{"compound": "Bi1 O6 Sn2 Ta1", "space_group": "Fm-3m", "method": "GGA-PBE", "remark": "doubtful: the gap is so narrow that the bands may be crossed or inverted", "calculated smallest direct gap [eV]": 0.436}
{"compound": "Ge9 Si1", "space_group": "R3m", "system": "-0.5% biaxial strain parallel to (0001)", "method": "PBE0", "remark": "doubtful: the k-mesh, or the interpolation on it, may be too coarse", "calculated smallest direct gap [eV]": 1.498}
{"compound": "Al1 As2 B1", "space_group": "R3m", "method": "GW (G₀W₀@PBEsol)", "calculated smallest direct gap [eV]": 1.369}
{"compound": "wurtzite GaP", "space_group": "P63mc", "method": "GW (G₀W₀@PBEsol)", "calculated smallest direct gap [eV]": 1.989, "observed": "GaP (wurtzite, P63mc): band gap = 2.13 eV (nanostructure, 4 K)"}
{"compound": "Ba1 Cl1 F1", "space_group": "P4/nmm", "method": "GW (G₀W₀@PBE)", "calculated smallest direct gap [eV]": 7.922}
{"compound": "Al1 Ga2 O6 Sc1", "space_group": "R3", "system": "-1% [11-20] uniaxial strain", "method": "LDA", "calculated smallest direct gap [eV]": 3.868}
{"compound": "Al2 S1 Se1", "space_group": "P-3m1", "system": "in the unit cell of Ga2SeS", "method": "LDA (VWN)", "calculated smallest direct gap [eV]": 1.926}
{"compound": "Mg2 O6 Si1 Sn1", "space_group": "R3", "system": "uniaxial ε_[0001] = +3%, ε⊥ = 0", "method": "HSE06@PBE", "calculated smallest direct gap [eV]": 5.263}
{"compound": "Al1 Cs1 Se1 Te1", "space_group": "Fmmm", "system": "+1.5% [010] uniaxial strain", "method": "optB88-vdW", "calculated smallest direct gap [eV]": 2.334}
{"compound": "H1 Na1 O5 Zr2", "space_group": "Cm", "method": "HSEsol", "calculated smallest direct gap [eV]": 4.627}
{"compound": "Cd2 S1 Se1", "space_group": "P4/nmm", "method": "r2SCAN+rVV10", "remark": "doubtful: the gap is so narrow that the bands may be crossed or inverted", "calculated smallest direct gap [eV]": 1.028}
{"compound": "orthorhombic CaTiO3", "space_group": "Pnma", "method": "r2SCAN0", "calculated smallest direct gap [eV]": 4.961, "observed": "smallest direct gap = 3.5 eV (orthorhombic perovskite, Gamma-Gamma, approximate)"}